Simulation summary

When Ni (Fm-3m) is calculated with DFT (PBE), the second-order elastic constant C12 is 155.4 GPa, the second-order elastic constant C44 is 130.4 GPa and the largest single-site spin moment (m_max) is 0.635 μ_B. In the lab, it shows a C12 of 152 GPa (single crystal, 293 K, adiabatic), a C44 of 124.2 GPa (single crystal, 300 K) and an ordered moment of 0.62 μB (for Ni, neutron scattering).